{"formula": "Ta2W2Se5Te3", "sg": "P3m1", "xc": "PBE+D3(BJ)", "cell length a [angstrom]": 3.407, "c lattice constant [angstrom]": 26.30, "crystallographic density Dx [g/cc]": 9.466, "average distance from each atom to its closest neighbor [angstrom]": 2.634}
{"formula": "Ba2ZrPbO6", "sg": "P4/mmm", "xc": "PBE", "effective mass of electrons [mₑ]": 0.19}
{"formula": "epsilon-Ag3Sn", "case": "+1.6% uniaxial strain along [001]", "xc": "PET-MAD-S 1.6 (machine-learned potential)", "volume [Å3/atom]": 18.9, "experiment": "unstrained Ag3Sn (Pmmn): volume = 18.49 Å³/atom (diffraction)"}
{"formula": "trigonal In2GaAlN4", "sg": "P3m1", "case": "-1.2% uniaxial strain along [0001]", "xc": "PBEsol", "average lateral strain [%]": 0.331}
{"formula": "orthorhombic TiTaCo3Al3", "sg": "Pmm2", "case": "at 4.5 GPa", "xc": "PBEsol", "volume [Å3/atom]": 12.9}
{"formula": "tetragonal MgF2", "xc": "mBJ", "computed band-gap energy [eV]": 10.83, "experiment": "optical gap = 11.8 eV (single crystal)"}
{"formula": "hexagonal HgGeS2", "sg": "P-6m2", "xc": "PET-OMAD-S (machine-learned potential)", "remark": "doubtful: it includes the strain energy of another functional's geometry", "formation enthalpy [eV atom⁻¹]": 0.00}
{"formula": "C15 ZrCo2", "xc": "r²SCAN", "crystallographic density Dx [g/cc]": 8.680, "average distance from each atom to its closest neighbor [angstrom]": 2.557, "cell length a [angstrom]": 6.840, "avg. NN distance at the Co site (6 neighbors) [angstrom]": 2.418, "experiment": "density = 8.46 g/cm³, a = 6.933 Å (diffraction)"}
{"formula": "trigonal InGaAlP3", "sg": "P3m1", "xc": "PBE", "bulk modulus K [GPa]": 71}
{"formula": "beta-H2CoO2", "case": "-1.6% biaxial strain in the (0001) plane", "xc": "r2SCAN+rVV10", "ε⊥ (normal to the (0001) plane) [%]": 1.447}
{"formula": "trigonal CoAlNi", "sg": "P3m1", "xc": "revPBE", "density of electronic states g(E) within roughly 0.4 eV on either side of the Fermi level [states/eV per atom]": 1.006, "largest atomic spin magnetic moment [μB]": 1.081}
{"formula": "monoclinic InGaPAs", "sg": "Cm", "case": "+1.5% uniaxial strain along [010]", "xc": "PBE0@PBE", "computed direct gap Eg,dir [eV]": 1.758}
{"formula": "cubic FePtNi6", "sg": "Fm-3m", "case": "-1% biaxial strain in the (111) plane", "xc": "MACE-MPA-0 (machine-learned potential)", "volume [Å3/atom]": 11.6}
{"formula": "trigonal Cd3MnAs2I2", "sg": "P3m1", "case": "spins alternating (10-10) planes", "xc": "PBEsol", "largest atomic spin magnetic moment [μB]": 4.139, "E − EFM (FM-initialized reference) [meV per Mn atom]": -17.40}
{"formula": "orthorhombic ZrTi3O8", "sg": "C222", "case": "+0.8% biaxial strain in the (010) plane", "xc": "GFN1-xTB (tight binding)", "computed band-gap energy [eV]": 1.72}
{"formula": "VMnNi6", "sg": "Pmm2", "xc": "PBEsol", "longest Ni–X distance (X = first-shell neighbor) [angstrom]": 2.514}